First-principles data

[MS2] FeBiSbTe4, sheet: density of states within about 0.2 eV of the Fermi level = 0.667 states/eV per atom, spin polarisation near the Fermi level = -32.23 %, largest spin moment on one atom = 3.046 μB
[DFT (LDA)] ordered Hf0.5Ti0.5Si0.5Ge0.5 (space group Pm): density of states within about 0.2 eV of the Fermi level = 0.251 states/eV per atom
[DFT-PBE] nickel monosilicide (space group P6_3/mmc): density of states within about 0.2 eV of the Fermi level = 0.445 states/eV per atom, mean Fermi velocity = 6.940 10⁵ m/s, energy relative to the Pnma structure = 98.42 meV/atom
[DFT-PBE] SnSeTe (space group P3m1): density of states within about 0.2 eV of the Fermi level = 0.508 states/eV per atom, mean Fermi velocity = 7.223 10⁵ m/s
[DFT (LDA)] VReS2Te2 (space group P-6m2): density of states within about 0.2 eV of the Fermi level = 0.532 states/eV per atom
[DFT (r2SCAN)] Ag5CuSn2 (space group Pmm2), +1% uniaxial deformation along [010], cell otherwise fixed: density of states within about 0.2 eV of the Fermi level = 0.262 states/eV per atom, energy relative to the unstrained cell = 0.622 meV/atom, uniaxial stress, positive in tension = 1.223 GPa
[RPBE+D3] MgLiBi (space group P4/nmm): density of states within about 0.2 eV of the Fermi level = 0.217 states/eV per atom
[DFT (r2SCAN)] HfN2V (space group R-3m): density of states within about 0.2 eV of the Fermi level = 0.463 states/eV per atom, mean Fermi velocity = 4.331 10⁵ m/s
[DFT-PBEsol] InTi (space group P4/mmm): density of states within about 0.2 eV of the Fermi level = 0.860 states/eV per atom, mean Fermi velocity = 3.539 10⁵ m/s
[DFT-PBE] FeB-type titanium monosilicide: density of states within about 0.2 eV of the Fermi level = 0.311 states/eV per atom
[vdW-DF-cx] Bi2FeO6Ru (space group R3), +1% isotropic strain within the (0001) plane: density of states within about 0.2 eV of the Fermi level = 0.608 states/eV per atom, spin polarisation near the Fermi level = 29.00 %, largest spin moment on one atom = 3.558 μB
[DFT-PBEsol] NiSiV (space group F-43m), (111)-plane biaxial strain: +4.5%, cell clamped out of plane: density of states within about 0.2 eV of the Fermi level = 1.381 states/eV per atom, mean Fermi velocity = 1.217 10⁵ m/s, spin polarisation near the Fermi level = 86.97 %, largest spin moment on one atom = 0.782 μB, mean in-plane stress, positive in tension = 15.62 GPa
[DFT (r2SCAN)] IrMoSi (space group F-43m), cell parameters taken from MoCoSi: density of states within about 0.2 eV of the Fermi level = 0.586 states/eV per atom
[DFT-PBEsol] Hf2S2Se4Ta, two-dimensional crystal: density of states within about 0.2 eV of the Fermi level = 0.306 states/eV per atom
[DFT-PBEsol] TiPdZn2 (space group P4/mmm), +1.6% biaxial strain in the (100) plane, other dimensions held: density of states within about 0.2 eV of the Fermi level = 0.845 states/eV per atom, mean Fermi velocity = 3.381 10⁵ m/s, energy relative to the unstrained cell = 5.827 meV/atom, mean in-plane stress, positive in tension = 4.251 GPa
[DFT (LDA)] AgCo2Cu3Sn2 (space group Amm2): density of states within about 0.2 eV of the Fermi level = 0.753 states/eV per atom, spin polarisation near the Fermi level = -15.56 %, largest spin moment on one atom = 0.384 μB
[DFT-PBE] GeMo3Ta3Zn (space group R3), under uniaxial strain of +0.8% in the [0001] direction: density of states within about 0.2 eV of the Fermi level = 0.805 states/eV per atom, energy relative to the unstrained cell = 0.676 meV/atom, uniaxial stress, positive in tension = 1.615 GPa
[DFT-PBE] S3SeVW (space group P3m1): density of states within about 0.2 eV of the Fermi level = 0.319 states/eV per atom, spin polarisation near the Fermi level = -48.71 %, largest spin moment on one atom = 0.910 μB
[DFT (r2SCAN)] monoclinic tantalum ditelluride (space group C2/m): density of states within about 0.2 eV of the Fermi level = 0.364 states/eV per atom
[DFT-PBEsol] niobium carbide (space group F-43m), under uniaxial strain of +1.5% in the [111] direction: density of states within about 0.2 eV of the Fermi level = 0.494 states/eV per atom, mean Fermi velocity = 5.404 10⁵ m/s, energy relative to the unstrained cell = 1.871 meV/atom, uniaxial stress, positive in tension = 3.058 GPa
[DFT-PBE] δ-AuSn, under +1.5% shear between [0001] and [11-20]: density of states within about 0.2 eV of the Fermi level = 0.333 states/eV per atom, mean Fermi velocity = 11.49 10⁵ m/s, energy relative to the unstrained cell = 0.348 meV/atom, shear stress = 0.335 GPa
[DFT (LDA)] ordered PtGe0.25Si0.75 (space group Pm): density of states within about 0.2 eV of the Fermi level = 0.254 states/eV per atom
[DFT-PBE] NiMo (space group P4/mmm): density of states within about 0.2 eV of the Fermi level = 1.095 states/eV per atom, mean Fermi velocity = 3.816 10⁵ m/s
[DFT-PBE] rock-salt chromium nitride (space group Fm-3m) (remark: not the ground state): density of states within about 0.2 eV of the Fermi level = 1.124 states/eV per atom, mean Fermi velocity = 2.131 10⁵ m/s, spin polarisation near the Fermi level = 73.30 %, shear modulus (Hill average) = 105.3 GPa, Young's modulus (Hill average) = 270.1 GPa, elastic constant C11 = 378.7 GPa; vs experiment: Young's modulus 400 GPa (B1-NaCl); CrN (Fm-3m): C11 540 GPa (film, X-ray diffraction strain analysis of a polycrystalline coating)
[DFT (r2SCAN)] ZrSnSe4, sheet: density of states within about 0.2 eV of the Fermi level = 0.157 states/eV per atom
[rVV10] antimony tetroxide (space group P4_2/mnm), cell parameters taken from BiO2: density of states within about 0.2 eV of the Fermi level = 0.359 states/eV per atom
[DFT (r2SCAN)] Al2CuTi (space group R3m): density of states within about 0.2 eV of the Fermi level = 0.553 states/eV per atom, mean Fermi velocity = 3.211 10⁵ m/s
[DFT-PBEsol] GeMoSi (space group Cmcm), under +2.25% shear between [100] and [010]: density of states within about 0.2 eV of the Fermi level = 0.126 states/eV per atom, energy relative to the unstrained cell = 3.925 meV/atom, shear stress = 3.963 GPa
[DFT-PBEsol] CN4Nb5 (space group R-3m), under 3 GPa pressure: density of states within about 0.2 eV of the Fermi level = 0.425 states/eV per atom
[DFT (LDA)] LiPtSi (space group F-43m), +3% isotropic strain within the (001) plane: density of states within about 0.2 eV of the Fermi level = 0.436 states/eV per atom, mean Fermi velocity = 8.252 10⁵ m/s, energy relative to the unstrained cell = 9.329 meV/atom, mean in-plane stress, positive in tension = 3.427 GPa
[DFT (r2SCAN)] ordered Zr0.5Hf0.5N (space group P4/mmm): density of states within about 0.2 eV of the Fermi level = 0.297 states/eV per atom, mean Fermi velocity = 10.58 10⁵ m/s
[DFT (r2SCAN)] Hf2N4NbZr (space group P-6m2): density of states within about 0.2 eV of the Fermi level = 0.386 states/eV per atom